Computed values

AsNb (space group I4_1md, no. 109), (001) plane strained biaxially by -2.4% by CHGNet 0.3.0 (machine-learned potential) (remark: without LO-TO splitting) -> highest Γ-point phonon frequency 185 cm-1 [lab value: unstrained AsNb (body-centred tetragonal, non-centrosymmetric (C4v), I41md): highest zone-centre phonon = 275 cm⁻¹ (single crystal, 300 K, Raman spectroscopy)]
As2CaCd2 (space group P-3m1, no. 164), (0001) plane strained biaxially by -1.5% by MACE-MPA-0 (machine-learned potential) (remark: without LO-TO splitting) -> highest Γ-point phonon frequency 166 cm-1
B2 AlRu, (111) plane strained biaxially by +1% by rev-vdW-DF2 (remark: without LO-TO splitting) -> highest Γ-point phonon frequency 313 cm-1
TiSn3S8 (space group R-3m) by PET-OMat-S (machine-learned potential) (remark: without LO-TO splitting) -> highest Γ-point phonon frequency 317 cm-1
Ru2P (space group Fm-3m) by GGA-PBE (remark: without LO-TO splitting) -> highest Γ-point phonon frequency 352 cm-1
AsCaTe3 (space group R-3, no. 148) by PBE+D3(BJ) (remark: without LO-TO splitting) -> highest Γ-point phonon frequency 241 cm-1
rocksalt LaP by PET-MAD-S 1.6 (machine-learned potential) (remark: without LO-TO splitting) -> highest Γ-point phonon frequency 186 cm-1
Bi2S3, sheet, -2% biaxial strain in its plane by PET-OMat-S (machine-learned potential) (remark: without LO-TO splitting) -> highest Γ-point phonon frequency 290 cm-1